Calculated properties

| formula | space group | case | method | bulk modulus [GPa] | observed |
|---|---|---|---|---|---|
| V6O13 | C2/m | - | BLYP | 132 | - |
| layered CoLiO2 | - | - | LAK | 159 | bulk modulus 149 GPa |
| rhombohedral FeBiO3 | R3c | - | r2SCAN+U | 112 | bulk modulus 100 GPa (powder, synchrotron XRD in a diamond anvil cell at room temperature) |
| MnCuO2 | C2/m | - | vdW-DF2, Reuss's bound, as under hydrostatic pressure | 76 | bulk modulus 116 GPa (monoclinic distorted delafossite, powder, synchrotron XRD in diamond anvil cell) |
| scheelite-type WBaO4 | - | - | HSE06 | 59 | bulk modulus 57 GPa |
| bertrandite Be4Si2O9H2 | - | - | AM05 | 66 | bulk modulus 70 GPa (bertrandite, single crystal, isothermal, static compression) |
| stibnite Sb2S3 | Pnma | - | HSEsol, Reuss's bound, as under hydrostatic pressure | 21 | bulk modulus 26.9 GPa (pressure-volume equation of state) |
| wurtzite CdSe | P63mc | - | revPBE | 40 | bulk modulus 53 GPa (wurtzite) |
| ilmenite (TiFeO3) | - | - | RPBE, under hydrostatic pressure | 145 | bulk modulus 177 GPa (ilmenite, single crystal, isothermal, K' assumed 4, diamond anvil cell XRD) |
| NaBrO3 | P2_13 | - | r2SCAN+D4 | 35 | bulk modulus 30.8 GPa (298 K, adiabatic) |
| fluorite-type SrCl2 | Fm-3m | - | rVV10 | 39 | bulk modulus 36.81 GPa (fluorite, single crystal, 298 K, adiabatic, Hill average from single-crystal elastic constants, Brillouin scattering) |
| titanite-type CaSi2O5 | C2/c | - | B3LYP | 173 | bulk modulus 178.2 GPa (single crystal, single-crystal X-ray diffraction to 5.9 GPa) |
| CaZn2 | Imma | - | PBEsol | 52 | - |
| LiN3 | C2/m | - | revPBE+D3, Reuss's bound, as under hydrostatic pressure | 35 | bulk modulus 19.1 GPa (equation of state) |
| CeRu2Si2 | I4/mmm | - | vdW-DF-cx | 161 | - |
| rock-salt YSb | Fm-3m | on the r2SCAN+rVV10 structure | RPA | 74 | bulk modulus 58 GPa |
| rhodochrosite (MnCO3) | - | - | SCAN | 115 | bulk modulus 107 GPa |
| perovskite KZnF3 | Pm-3m | - | optB86b-vdW | 78 | bulk modulus 79.97 GPa (perovskite, 295 K, adiabatic, ultrasonic pulse) |
| hexagonal ReB2 | - | - | r²SCAN | 355 | bulk modulus 360 GPa (hexagonal ReB2, synchrotron powder XRD in diamond anvil cell) |
| Ti3SiC2 | P6_3/mmc | - | PBEsol, Reuss's bound at 300 K, on the crystal relaxed again in that | 190 | bulk modulus 190 GPa |
| ZrSiS | P4/nmm | - | OFR2 | 138 | bulk modulus 141 GPa (tetragonal PbFCl-type, high-pressure synchrotron XRD) |
| fcc Au | - | - | r2SCANh | 155 | bulk modulus 173.2 GPa (298 K, isothermal) |
| bcc Mo | - | - | revTPSS | 282 | bulk modulus 261 GPa (bcc) |
| orthorhombic perovskite AlScO3 | - | - | optB86b-vdW | 217 | bulk modulus 218 GPa (isothermal equation of state from diffraction to 5.2 GPa) |
| NbN | Fm-3m | - | r2SCANh | 337 | bulk modulus 319 GPa (on a polycrystal) |
| Cu3YBa2O7 | Pmmm | - | revPBE+D3, Reuss's bound, as under hydrostatic pressure | 113 | bulk modulus 103 GPa (oxygen-deficient O7-δ, high-pressure X-ray diffraction) |
| gamma′-AlNi3 | Pm-3m | - | PBE | 182 | bulk modulus 173.9 GPa (single crystal) |
| hcp Ho | - | - | r²SCAN | 44 | bulk modulus 39.7 GPa (298 K, isothermal) |
| FeOCl | Pmmn | - | rVV10, Reuss's bound, as under hydrostatic pressure | 34 | bulk modulus 45 GPa (FeOCl type, 6 K, XRD equation of state) |
| ZnBaF4 | Cmc2_1 | - | r2SCAN, Reuss's bound, as under hydrostatic pressure | 58 | - |
| CrOCl | Pmmn | - | r2SCAN0 | 38 | bulk modulus 29 GPa (orthorhombic FeOCl-type layered ambient phase, single crystal, single-crystal x-ray diffraction in diamond anvil cell) |
| LuNi2B2C | I4/mmm | - | revPBE | 181 | - |